Computed values

DFT-r2SCAN gives Sr4MgRe2O12 [R-3] a ΔHf of -2.6 eV atom⁻¹.

Measurements on Ba2Ge (Pnma) find a volume of 38.42 Å³/atom (diffraction). r2SCAN+rVV10 predicts that Ba2Ge [Pnma] has a cell volume per atom of 38 Å^3/atom.

r2SCAN+rVV10 predicts that a (102) slab of defect chalcopyrite mercury gallium telluride [I-4] has an ionisation energy I at the semilocal level of 5.51 eV and a χ (semilocal DFT) of 4.36 eV.

DFT-r2SCAN gives LaMgVO5 [P21/c] a D_calc of 4.31 g/cm3 and a cohesive energy per atom of 6.18 eV atom⁻¹.

a learned potential, quasi-harmonic to first order, on a structure that the potential relaxed and DFT didn't predicts that PrNi4In [F-43m] has an axial thermal expansivity (1/c)(dc/dT) at 300 K from an ML potential of 13.3 ppm/°C.

DFT-r2SCAN gives AcNi4B [P6/mmm] a net magnetization of 0.0 μB/atom.

PBEsol predicts that MoSe2: monolayer MoSe2 with 1 C, 1 O and 1 H added, and 1 Se removed, structure 67d259 has an energy relative to the starting structure of 0.84 eV.

RPBE gives a (210) slab of ZrPdSb [Pnma] a ΔE_C (RPBE) of 2.33 eV, a RPBE-calculated adsorption energy E_ads for CO of -0.99 eV and a relative adsorption energy Ead(C) − Ead(CO) at the RPBE level of 3.32 eV.

DFT-HSE06 predicts that K7LiSc8Cl16F16 [C2] has a theoretical bandgap of 6.0 eV.

DFT-r2SCAN predicts that PrCoSb2 [P4/nmm] has a ΔHf of -0.7 eV atom⁻¹.

DFT-HSE06 predicts that threefold-coordinated oxygen vacancy adjacent to Ti and Sc in HfO2 at Δμ(O) = −2.6 eV has an ionic relaxation energy for the first excess electron of 1.04 eV, a first-electron optical trap depth of 3.37 eV and an E_binding of 1.45 eV.

RPBE gives Pt5Si2 [I4/mcm] (compare: mixture) a RPBE equilibrium volume of 15.29 Å^3/atom and an E_form (GGA-RPBE) of -0.556 eV atom⁻¹.

DFT-r2SCAN predicts that a (0001) slab of NaLa8H8S6 [R-3m] (alternative termination) has a surface formation energy of 0.8 J m-2.

G₀W₀@r2SCAN gives NbReO6 [C2] (start: r²SCAN) a lowest direct Eg^QP (G0W0 from r2SCAN) of 2.88 eV and a minimum direct gap minus fundamental gap from G0W0 on top of r2SCAN of 0.02 eV.

r2SCAN+rVV10 gives Na4Pd9Pb3 [Pm-3m] a ΔHf of -0.2 eV atom⁻¹.

DFT-r2SCAN gives Na5(N3)Cl4 [C2/m] a theoretical bandgap of 4.9 eV.